First-principles data

r2SCAN+D3(BJ) predicts that cubic BaSiF6 (Fm-3m) ((001)-plane biaxial strain: +4.5%) has a volume of 21 Å³/atom. Experiment gives unstrained BaSiF6 (R-3m) a volume of 13.08 Å³/atom (diffraction).
rVV10 predicts that trigonal IrSF (P3m1) (at 2 gigapascals) has a volume of 15 Å³/atom.
DFT-PBEsol predicts that Au2Ga2P2SbAs (P2) has a volume of 22 Å³/atom.
DFT-r2SCAN gives monoclinic ordered Cd0.2Zn0.8S0.4Te0.6 (Cm) a volume of 26 Å³/atom.
GFN1-xTB (tight binding) predicts that trigonal SnGeSi4 (P3m1) has a volume of 24 Å³/atom.
optB88-vdW predicts that gamma-AlTi (P4/mmm) (uniaxial strain ε = -1% along [001]) has a volume of 16 Å³/atom.
DFT-r2SCAN predicts that AlBNP (Pmc21) has a volume of 12 Å³/atom.
vdW-DF-cx gives rock-salt MgO ((110)-plane biaxial strain: +3.6%) a volume of 10 Å³/atom. Measurements on unstrained MgO (Fm-3m) find a volume of 9.35 Å³/atom (300 K, diffraction).
PET-MAD-S 1.6 (machine-learned potential) gives BaHfF6 (R-3m) a volume of 15 Å³/atom.
rigid-ion Morse (force field) gives hexagonal ordered Mg0.75Zn0.25O (P-6m2) (uniaxial strain ε = +3% along [11-20]) a volume of 11 Å³/atom.
vdW-DF3-opt2 predicts that orthorhombic ZnAuNi2 (Cmmm) has a volume of 13 Å³/atom.
DFT-r2SCAN gives cubic CuCoRuTa (F-43m) a volume of 13 Å³/atom.
PET-OMat-S (machine-learned potential) predicts that orthorhombic Co3MnTb2Si4 (C222) has a volume of 15 Å³/atom.
DFT-PBEsol predicts that Pd2PtSn (P4/mmm) (-4.5% biaxial strain in the (001) plane) has a volume of 15 Å³/atom.
r2SCAN+D3(BJ)-ATM predicts that HfThCl8 (I-4m2) has a volume of 25 Å³/atom.
DFT-PBEsol predicts that rhombohedral LaCsO2 (R3m) has a volume of 21 Å³/atom.
DFT-r2SCAN predicts that orthorhombic Ba3GeO (Imma) has a volume of 31 Å³/atom.
DFT-r2SCAN gives hexagonal CuAuNa2Te2 (P-6m2) a volume of 25 Å³/atom.
PET-OMAD-S (machine-learned potential) gives rhombohedral Pb3MgS2Se2 (R-3m) a volume of 25 Å³/atom.
DFT (LDA) predicts that triclinic BiTeS (P1) has a volume of 30 Å³/atom.
DFT-PBEsol predicts that rhombohedral AlGa3As3N (R3m) has a volume of 20 Å³/atom.
DFT-r2SCAN predicts that orthorhombic SnCu2SeTe2 (Cmc2_1) has a volume of 27 Å³/atom.
SevenNet-l3i5 (machine-learned potential) predicts that orthorhombic Mn6Ta3ZrHf2 (Cmmm) has a volume of 15 Å³/atom.
r2SCAN+D4 predicts that hexagonal GaSr3PO3 (P6_3/mmc) has a volume of 22 Å³/atom.
optB88-vdW predicts that tetragonal Sn4Ni (I4/mmm) ((001)-plane biaxial strain: -1.2%) has a volume of 24 Å³/atom.
PET-MAD-S 1.6+D3(BJ) (machine-learned potential) predicts that tetragonal ordered InSb0.5As0.5 (P-4m2) has a volume of 31 Å³/atom.
DFT-r2SCAN gives tetragonal ZnMg5O6 (P4/mmm) (at 3 gigapascals) a volume of 9 Å³/atom.
DFT-r2SCAN gives rutile-type ZrO2 (P4_2/mnm) (at 4 gigapascals) a volume of 13 Å³/atom. As measured, ZrO2 (P21/c) at ambient pressure has a volume of 11.72 Å³/atom (diffraction).
DFT-r2SCAN predicts that tetragonal Cu2AlNi (I-4m2) has a volume of 12 Å³/atom.
DFT-r2SCAN gives tetragonal Co2MnMg (P4/mmm) a volume of 12 Å³/atom.
DFT-PBEsol gives Sr3PbO4 (Amm2) (+4.5% biaxial strain in the (100) plane) a volume of 18 Å³/atom.
DFT-r2SCAN predicts that monoclinic Al2CrMn3B4 (Cm) (remark: doubtful) has a volume of 9 Å³/atom.